Simulation summary

Formula	Space group	Theory	Remark	E$_{f}$ [eV per atom]	lab value
spinel CuCr$_{2}$S$_{4}$	-	DFT (PBEsol)	-	-0.66	-
ordered In$_{0.8}$Al$_{0.2}$As	I-4m2, No. 119	PET-OMat-S+D3(BJ) (machine-learned potential)	-	-0.20	-
PbSi$_{5}$	P3m1, No. 156	DFT (PBEsol)	-	0.23	-
cubic BAs	F-43m	SevenNet-l3i5 (machine-learned potential)	-	-0.03	-
TaZrN	P31m	DFT (PBE)	doubtful: it includes the strain energy of another functional's geometry	-1.09	-
Hf2P3I3	Pm	PBE+D3(BJ)	-	-0.58	-
hexagonal WC	-	DFT (PBE)	-	-0.20	formation enthalpy -40 kJ/mol, or -0.207 eV/atom (α, single crystal)
NbW$_{3}$Se$_{8}$	Pmm2, No. 25	PET-OMat-S (machine-learned potential)	doubtful: it includes the strain energy of another functional's geometry	-0.61	-
Ga$_{4}$Al$_{2}$AsN$_{3}$P$_{2}$	C2, No. 5	DFT (PBE)	-	-0.42	-
Bi2Sb2STe5	Cm	DFT (PBE)	doubtful: it includes the strain energy of another functional's geometry	-0.14	-
ilmenite-type LiNbO$_{3}$	R-3, No. 148	PW91	-	-2.64	LiNbO3 (R3c): formation enthalpy -1338 kJ/mol, or -2.774 eV/atom
ordered SrZr$_{0.5}$Ti$_{0.5}$O$_{3}$	I4/m, No. 87	DFT (PBE)	doubtful: it includes the strain energy of another functional's geometry	-3.19	-
TiGeSi	F222	DFT-LDA	doubtful: it includes the strain energy of another functional's geometry	-0.52	-
WNi$_{4}$	I4/m, No. 87	PET-OMat-S (machine-learned potential)	-	-0.11	-
AuAlTe$_{2}$	R3m, No. 160	revPBE+D3(BJ)	doubtful: it includes the strain energy of another functional's geometry	-0.03	-
VN	P6$_{3}$/mmc, No. 194	DFT (PBE)	-	-1.12	VN (Fm-3m): formation enthalpy -217.1 kJ/mol (combustion calorimetry)
pyrite-type NiS$_{2}$	-	MACE-MPA-0 (machine-learned potential)	-	-0.24	formation enthalpy -130 kJ/mol
NaH$_{4}$AsO$_{5}$	P2$_{1}$/m, No. 11	SCAN	doubtful: it includes the strain energy of another functional's geometry	-1.36	-
ordered Mg$_{0.2}$Zn$_{0.8}$S	R3m, No. 160	DFT-LDA	doubtful: it includes the strain energy of another functional's geometry	-0.99	-
Li$_{2}$O	Fm-3m, No. 225	PBE+D3(BJ)	-	-2.02	formation enthalpy -599.1 kJ/mol (anti-CaF2 type)
MgZnGeO4	Imma	SevenNet-l3i5 (machine-learned potential)	-	-1.91	-
ordered ZrScIn$_{0.5}$Ga$_{0.5}$	P-6m2, No. 187	DFT (PBEsol)	doubtful: it includes the strain energy of another functional's geometry	-0.32	-
Ni2GeSi	P21	DFT (PBEsol)	-	-0.34	-
ordered PtTe$_{0.25}$S$_{0.25}$Se$_{1.5}$	Pm, No. 6	PET-MAD-S 1.6 (machine-learned potential)	doubtful: it includes the strain energy of another functional's geometry	-0.42	-
Ge2SSe	P21/m	DFT-LDA	doubtful: it includes the strain energy of another functional's geometry	-0.28	-
HfSnSe$_{2}$S$_{2}$	Cm, No. 8	vdW-DF-cx	doubtful: it includes the strain energy of another functional's geometry	-1.04	-
ScCu$_{2}$InO$_{4}$	P-3m1, No. 164	DFT-LDA	-	-2.04	-
KScO$_{2}$	R-3m, No. 166	MACE-MPA-0 (machine-learned potential)	-	-2.89	-
Ga$_{3}$Al$_{3}$As$_{2}$P$_{4}$	Cm, No. 8	DFT (PBEsol)	-	-0.44	-
Ga$_{5}$AlP$_{4}$As$_{2}$	P3m1, No. 156	DFT (r2SCAN)	doubtful: it includes the strain energy of another functional's geometry	-0.50	-
LiNbO3-type MgTiO3	R3c	DFT (PBEsol)	-	-3.06	MgTiO3 (geikielite, rhombohedral, R-3): formation enthalpy -1573 kJ/mol (298 K)
wulfenite (PbMoO4)	I41/a	DFT (r2SCAN)	doubtful: it includes the strain energy of another functional's geometry	-2.05	formation enthalpy -1051.9 kJ/mol, or -1.817 eV/atom (wulfenite, 298.15 K)